Computed values

HSE06 gives B-Ta2O5 (biaxially strained by +2% in the (100) plane, cell otherwise fixed) a calculated direct gap Eg,dir of 4.699 eV, a strain energy of 9.325 meV per atom and a mean in-plane stress (negative in compression) of 6.431 GPa. In experiments on unstrained Ta2O5 (Amm2), the band gap is 4.0 eV (powder, diffuse reflectance).
GW (G₀W₀@HSE06) gives ordered In0.25Sc0.25Al0.5N in P3m1 (cell parameters taken from InGaAl2N4) a calculated direct gap Eg,dir of 3.216 eV.
HSE06 predicts that Hg4P6N12S in I-43m has a calculated direct gap Eg,dir of 3.467 eV.
rVV10 gives C5F3BrOS in P2_1/c (remark: doubtful: it relaxed to a cell whose proportions differ from the given one's by over 8%) a calculated direct gap Eg,dir of 2.943 eV.
HSE06+D3 gives Pt3NiS8 in R-3m (+0.8% isotropic strain within the (10-10) plane) a calculated direct gap Eg,dir of 1.166 eV, a strain energy of 0.692 meV per atom and a mean in-plane stress (negative in compression) of 0.830 GPa.
HSE06@PBE gives 2H-AgGaO2 a calculated direct gap Eg,dir of 3.503 eV. Measurements on AgGaO2 (β, cristobalite structure, Pna21) find a band gap of 2.18 eV.
DD-RSH-CAM gives SnSiO3 in P2/c a calculated direct gap Eg,dir of 4.297 eV.
r²SCANh+SOC predicts that Sc3Ga2Al2N7 in R3m (on the lattice of Sc3In2Al2N7) has a calculated direct gap Eg,dir of 2.404 eV.
HSE06 gives ZnCdTe2 in P-4m2 a calculated direct gap Eg,dir of 1.875 eV.
HSE06 gives MgZn2Cl6 in C2/m a calculated direct gap Eg,dir of 6.079 eV.
HSE06 predicts that GeC in R3m has a calculated direct gap Eg,dir of 4.309 eV.
DD-PBE0 predicts that SrCaMgPAs in Cmc2_1 (+2.4% isotropic strain within the (100) plane) has a calculated direct gap Eg,dir of 1.932 eV.
DD-r²SCANH gives CO2 in P4_2/mnm (pressure: 1.5 GPa) a calculated direct gap Eg,dir of 12.31 eV.
HSE06 predicts that SrGeTe2 in P4/mmm (cell parameters taken from CaGeTe2) has a calculated direct gap Eg,dir of 1.148 eV.
PBE0 gives ordered Mg0.5Zn0.5GaAlO4 in Imm2 (-1.5% isotropic strain within the (001) plane) a calculated direct gap Eg,dir of 6.251 eV and a median optical transition energy of 14.32 eV.
r²SCAN0 predicts that wolframite-type InVO4 in P2/c has a calculated direct gap Eg,dir of 4.051 eV.